Mg4ZrSnSi2N8 in P1 / DFT (PBE) / CBM effective mass: 0.36 mₑ
hexagonal Al1 As3 Mn2 in P$\bar{6}$m2, No. 187, P = 6 GPa / MACE-MPA-0 (machine-learned potential) (remark: doubtful: it relaxed to a cell whose proportions differ from the given one's by over 8%) / V/N: 15.5 Å^3/atom
tetragonal Ba2 Cr1 Ni1 O6 in P4/mmm, No. 123 / DFT (PBE) / density: 6.109 g/cm^3 / average distance from each atom to its closest neighbor: 2.048 Å / lattice parameter a: 3.832 Å / c lattice constant: 8.909 Å / average distance from the Cr site to its 6 nearest neighbors: 1.875 Å
matlockite-type BaFBr in P4/nmm, No. 129 / DFT (PBEsol) (remark: without LO-TO splitting) / ω$_{max}$(Γ): 262 cm^-1
monoclinic Co3 Ni1 Si8 in C2/m, No. 12, +1% axial strain in the [010] direction / PET-OMAD-S (machine-learned potential) / ΔE vs. the undeformed cell: 0.854 meV atom⁻¹ / axial stress under uniaxial loading (tensile positive): 2.233 GPa
Al2GaP3 in Cc, +1.5% biaxial strain in the (001) plane / PET-MAD-S 1.6 (machine-learned potential) / ΔE vs. the undeformed cell: 4.925 meV atom⁻¹ / mean in-plane normal stress in the tension-positive convention: 2.565 GPa
trigonal Al1 Ga5 N6 in P31m, No. 157, +4.5% biaxial (0001) strain at constant perpendicular cell length / HSE06@PBE / computed min. direct gap: 2.788 eV
rhombohedral Si1 Sn1 in R3m, No. 160, -0.75% axial strain in the [11$\bar{2}$0] direction / MACE-MPA-0 (machine-learned potential) / ΔE vs. the undeformed cell: 0.285 meV atom⁻¹ / axial stress under uniaxial loading (tensile positive): -0.443 GPa
SrO2 in I4/mmm / SevenNet-0 (machine-learned potential) / V/N: 14.5 Å^3/atom; vs expt.: volume 13.76 Å³/atom (diffraction)
fcc Ir in Fm-3m / MEAM (force field) / V/N: 14.2 Å^3/atom; vs expt.: volume 14.15 Å³/atom (diffraction)
beta-NaAsF$_{6}$, in the NaPF$_{6}$ lattice / DFT (PBEsol) / ε$_{s}$: 3.1
monoclinic As1 Ga2 In2 Sb3 in Pm, No. 6, under biaxial strain of -2% in the (100) plane / DFT (r2SCAN) / ΔE vs. the undeformed cell: 8.993 meV atom⁻¹ / mean in-plane normal stress in the tension-positive convention: -2.410 GPa
trigonal Au1 In1 Te2 in P3m1, No. 156 / MACE-MPA-0 (machine-learned potential) / heat of formation: -0.24 eV atom⁻¹
monoclinic Cd1 Mn1 Te2 in Pm, No. 6 / PET-OMat-S (machine-learned potential) / V/N: 34.1 Å^3/atom
orthorhombic CrB, -2% axial strain in the [010] direction / DFT (r2SCAN) / density of states within about 0.2 eV of the Fermi energy: 0.600 states/eV per atom / average electron speed at the Fermi level: 3.662 10⁵ m/s / ΔE vs. the undeformed cell: 6.124 meV atom⁻¹ / axial stress under uniaxial loading (tensile positive): -12.26 GPa
TaAs in I41md / DFT (PBEsol) / polycrystalline shear modulus in the Voigt-Reuss-Hill approximation: 95.86 GPa / E$_{Hill}$: 246.4 GPa / elastic stiffness coefficient c$_{11}$: 305.0 GPa / elastic stiffness coefficient c$_{12}$: 170.4 GPa / elastic stiffness coefficient c$_{13}$: 133.7 GPa / elastic stiffness coefficient c$_{33}$: 253.9 GPa